DFT results

| crystal | space group | system | method | remark | atomic volume [A^3/atom] | observed |
|---|---|---|---|---|---|---|
| cyclohexasulfur (sulfur) | - | -2.25% biaxial strain in the (11-20) plane | PET-MAD-S 1.6+D3(BJ) (machine-learned potential) | - | 22.9 | unstrained S (R-3): volume = 23.56 Å³/atom (183 K, diffraction) |
| InSnBi | I4mm | - | mBEEF | - | 27.9 | - |
| ordered Sc4Au3In0.5Ga0.5 | C2/m | - | PET-OMAD-S (machine-learned potential) | - | 19.1 | - |
| plutonium | Fddd | - | DFT-r2SCAN | - | 17.3 | Pu (P21/m): volume = 20.04 Å³/atom (diffraction) |
| La2Li3AlPb4 | P-4m2 | - | DFT-r2SCAN | - | 24.5 | - |
| In6PAs5 | C222 | +3% biaxial strain in the (100) plane | SOGGA11 | - | 28.9 | - |
| Au3Ag4 | Immm | - | SevenNet-l3i5 (machine-learned potential) | - | 18.1 | - |
| H6SeSBr2 | R3m | +0.5% biaxial strain in the (0001) plane | r2SCAN+D3(BJ) | doubtful: it relaxed to a cell whose proportions differ from the given one's by over 8% | 15.5 | - |
| HgGeTe | C2/m | - | DFT-PBEsol | - | 28.8 | - |
| ordered Cd0.4Hg0.6S0.4Te0.6 | Cm | - | DFT-r2SCAN | - | 31.2 | - |
| Ga6As3P2Sb | Cm | - | DFT-PBEsol | - | 22.9 | - |
| Ba2UP2O10 | C2/m | +0.75% biaxial strain in the (100) plane | DFT-HSE06 | - | 16.1 | unstrained Ba2UP2O10 (C2/m): volume = 15.35 Å³/atom (293 K, diffraction) |
| Sr6TaO8 | Fm-3m | -1% biaxial strain in the (001) plane | DFT-r2SCAN | - | 17.4 | - |
| LuCo3CuC | P6/mmm | +1.6% uniaxial strain along [0001] | PET-OMat-S (machine-learned potential) | - | 12.0 | - |
| LaRuIrAsP | Imm2 | - | PET-MAD-S 1.6 (machine-learned potential) | - | 18.8 | - |
| MnCoZn2 | P4/mmm | - | rVV10 | - | 13.0 | - |
| Pb3Sn2CdTe6 | C2/m | - | MACE-MPA-0 (machine-learned potential) | - | 33.4 | - |
| LaCoGe | P4/nmm | -1.5% biaxial strain in the (001) plane | DFT-r2SCAN | doubtful: it relaxed to a cell whose proportions differ from the given one's by over 8% | 20.8 | unstrained LaCoGe (P4/nmm): volume = 20.60 Å³/atom (diffraction) |
| ZrNb2Ti3Ge2Si | Amm2 | - | DFT-PBEsol | - | 16.4 | - |
| Pd8CuAg | P4/m | - | DFT-r2SCAN | - | 14.8 | - |
| C14H4Br10 | P-1 | at 1 GPa | rVV10 | - | 16.2 | C14H4Br10 (P-1) at ambient pressure: volume = 17.65 Å³/atom (273 K, diffraction) |
| ZrAg3 | P4/nmm | - | DFT-PBEsol | - | 18.0 | - |
| wurtzite indium nitride | P6_3mc | +2.25% biaxial strain in the (0001) plane | GFN1-xTB (tight binding) | - | 17.9 | unstrained InN (P63mc): volume = 15.39 Å³/atom (diffraction) |
| FeCo3Ge | Cmcm | at 4 GPa | SevenNet-l3i5 (machine-learned potential) | - | 11.3 | - |
| TiHf2NbO8 | Cm | -1.2% uniaxial strain along [001] | DFT-r2SCAN | - | 13.0 | - |
| ordered CdS0.5Se0.5 | C2/m | - | DFT-PBEsol | doubtful: it relaxed to a cell whose proportions differ from the given one's by over 8% | 21.0 | - |
| Ag2SbGaTe4 | Ama2 | - | DFT-r2SCAN | - | 33.8 | - |
| carbon disulfide | Cmce | at 2 GPa | r2SCAN+D4 | - | 21.8 | - |
| Fe3Co4Pt3 | P3m1 | - | MACE-MPA-0 (machine-learned potential) | - | 13.1 | - |
| Al3B4N7 | R3m | -1% uniaxial strain along [11-20] | DFT-PBEsol | - | 7.8 | - |
| strontium metaniobate | P-31m | -2.4% biaxial strain in the (0001) plane | SevenNet-0 (machine-learned potential) | - | 14.7 | unstrained SrNb2O6 (P21/c): volume = 13.18 Å³/atom (diffraction) |
| ZrRuSi | Pnma | -2.4% uniaxial strain along [001] | SevenNet-0 (machine-learned potential) | - | 16.4 | unstrained ZrRuSi (P-62m): volume = 15.78 Å³/atom (diffraction) |